First-principles data

HSE06+D3 run on BiSbS₃ (Pnma, #62) finished: energy of formation = -0.4 eV per atom
r²SCAN run on B2 ScRh (Pm-3m) finished: energy of formation = -1.1 eV per atom [measured: formation enthalpy -189 kJ/mol]
r2SCAN+U run on MgCd₂(PO₄)₂ (P1̄, #2) finished: energy of formation = -2.4 eV per atom
LDA run on Mo₅Cr₁₁ (Pm, #6) finished: energy of formation = 0.1 eV per atom
r²SCAN run on HoPd₅As (P4/mmm, #123) finished: energy of formation = -0.8 eV per atom
r²SCAN run on Fe₅Co₄ (I4/mmm, #139) finished: energy of formation = -0.2 eV per atom
HSE06+D3 run on GeTe₂ (I4̄2d, #122) finished: energy of formation = 0.0 eV per atom
r²SCAN run on MgGa₂N₂ (R3̄m, #166) finished: energy of formation = -0.7 eV per atom
GGA-PBEsol run on cubic perovskite BaMoO3 (Pm-3m) finished: energy of formation = -2.5 eV per atom [measured: formation enthalpy -1234 kJ/mol, or -2.558 eV/atom]
r2SCAN0 run on MgGaF₅ (P1̄, #2) finished: energy of formation = -3.3 eV per atom
r2SCAN+U run on BaMn₂O₄ (Pbcm, #57) finished: energy of formation = -2.3 eV per atom
r²SCAN run on CaAg₁₀Zn₂ (C2/m, #12), no spin finished: energy of formation = -0.1 eV per atom
r²SCAN run on Ag₂S₃ (Fdd2, #43) finished: energy of formation = 0.0 eV per atom
r2SCAN+rVV10 run on Hf₂NiAs (P2₁/m, #11) finished: energy of formation = -0.9 eV per atom
HSE06 run on lanarkite (Pb₂O(SO₄)) finished: energy of formation = -1.4 eV per atom [measured: formation enthalpy -280 kcal/mol (lanarkite)]
r²SCAN run on NbVP (Pnma, #62) finished: energy of formation = -1.0 eV per atom
HSE06 run on Fe₃O₂(O₂)₃ (R3̄m, #166) finished: energy of formation = -0.8 eV per atom
r2SCAN+rVV10 run on K₂NaGaAs₂ (Ibam, #72) finished: energy of formation = -0.6 eV per atom
HSE06+D3 run on (CH₃NH₃)₂CdBr₄ (Cmce, #64) finished: energy of formation = -0.5 eV per atom
HSE06 run on Dy₂TeSe₂ (Immm, #71) finished: energy of formation = -2.0 eV per atom
HSE06 run on BaTe₃O₈ (C2/c, #15) finished: energy of formation = -1.4 eV per atom
r2SCAN+rVV10 run on Bi₂In₂Te₅ (P3̄m1, #164) finished: energy of formation = -0.3 eV per atom
GGA-PBEsol run on Pd₅Pt₂ (C2/m, #12) finished: energy of formation = 0.0 eV per atom
r²SCAN run on La12Ni6Pb (Im-3) finished: energy of formation = -0.3 eV per atom